First-principles data

| crystal | space group | system | method | remark | result | observed |
|---|---|---|---|---|---|---|
| rock-salt SnSb | Fm-3m | +2% uniaxial strain along [111] | PBE | - | lattice parameter along the a axis 6.190 Å; crystal density 6.737 g/cm³; average nearest-neighbor distance ⟨d_NN⟩ 3.095 Å; minimum distance from Sn to its nearest neighbors 3.095 Å; longest Sn–neighbour distance in the first coordination sphere 3.095 Å | unstrained SnSb (B1, Fm-3m): density = 6.94 g/cm³; unstrained SnSb (NaCl type, Fm-3m): a = 6.13 Å |
| MgSnSSe | R3m, #160 | - | PBEsol | - | E_form -0.91 eV per atom | - |
| Ta3C2 | P63/mmc | - | AM05 | - | calculated energy gap 0.00 eV | - |
| PbCdSnH2 | P3m1, #156 | - | vdW-DF-cx | - | volume per atom 18.9 Å3/atom | - |
| high quartz (silica) | - | +3% uniaxial strain along [0001] | GW (G0W0@PBE) | - | calculated minimum direct band gap 8.766 eV | unstrained SiO2 (P42/mnm): optical gap = 8.75 eV (single crystal, 290 K, optical absorption threshold) |
| MnCr2S4 | C2/m | +1.2% uniaxial strain along [010] | CHGNet 0.3.0 (machine-learned potential) | - | E_strain 0.447 meV/atom; uniaxial normal stress (compression negative) 0.722 GPa | - |
| Ni3PtSeTe3 | P3m1 | - | PBEsol | doubtful | electronic density of states near the Fermi level (within about 0.2 eV) 0.543 states/eV per atom | - |
| MgMnO3 | I4/mcm, #140 | - | PET-OMat-S (machine-learned potential) | - | maximum zone-centre phonon frequency ω_max of the modelled cell 790.2 cm⁻¹ | - |